First-principles data

crystal & method & V/N [A^3/atom] & experiment \\
\hline
yuanjiangite (AuSn) & DFT-LDA & 21.9 & volume = 22.35 Å³/atom (diffraction) \\